Computed values

Hg2W2O7 in P-1 / r2SCAN with independent particles and HSE06's gap, at 589 nm / Δn at 589 nm (for hν < direct E_g) 0.314 / sub-direct-gap refractive index n(589 nm) 2.30
cesium thallium bismuth bromide Cs2TlBiBr6 in P21/c, temperature: 300, bands: hse06, carriers: holes, doping: 19 / AMSET (r2SCAN's bands fitted to HSE06's, with spin-orbit coupling) / p-type carrier mobility at 300 K computed with AMSET 28 cm² V⁻¹ s⁻¹ / AMSET-calculated p-type mobility at 300 K along the axis with the second-highest mobility 25 cm² V⁻¹ s⁻¹ / Fröhlich scattering fraction for holes in the impurity-free crystal at 300 K 99 % / 1/τ_POP (holes, pure crystal, 300 K) 233.1 per ps / hole mobility at p = 10¹⁹ cm⁻³ and 300 K (AMSET) 88 cm² V⁻¹ s⁻¹ / hole conductivity σ_p from AMSET (10¹⁹ holes/cm³, 300 K) 141 S/cm
BaCuScSe3 in Cmcm / HSE06 / calculated band gap 1.46 eV
cesium niobium technetium oxide Cs2Nb3TcO12 in R3m / BEEF-vdW / total magnetic moment per atom 0.00 Bohr magnetons per atom
NaNbO3 in R3c / G0W0@r2SCAN / smallest direct quasiparticle gap from G0W0 on top of r2SCAN 4.60 eV / ΔE_g (direct minus fundamental, G0W0 from r²SCAN) 0.00 eV [lab value: NaNbO3 (Pbcm): smallest direct gap 4.45 eV (295 K, spectroscopic ellipsometry)]
magnesium rhodium antimonide MgRhSb in F-43m / isotropic Eliashberg theory in r2SCAN / isotropic Eliashberg T_c 1.0 K
gallium aluminum oxide GaAlO3 in R-3 / r2SCAN / average electron effective mass 0.35 m_e
MgCuAsSe4 in I-4 / HSE06 / calculated lowest direct bandgap 1.42 eV
scandium niobium boride ScNbB4 in P6/mmm / r2SCAN / total magnetic moment per atom 0.00 Bohr magnetons per atom
Bi2O2S in Pnnm / r2SCAN+rVV10 / E_f -1.11 eV per atom
Ga2AsSeBr in Pmn21 / r2SCAN / energy separation to the next band at the valence band maximum 0.43 eV / minimum CB to CB+1 separation ΔE_min around the CBM 0.63 eV / minimum energy spacing between the highest and second-highest valence bands near the band edge 0.16 eV / r2SCAN-calculated average conduction-band effective mass parallel to the layers 0.18 m_e
CaGe3HCl5 in P3m1 / vdW-DF-cx / total magnetic moment per atom 0.00 Bohr magnetons per atom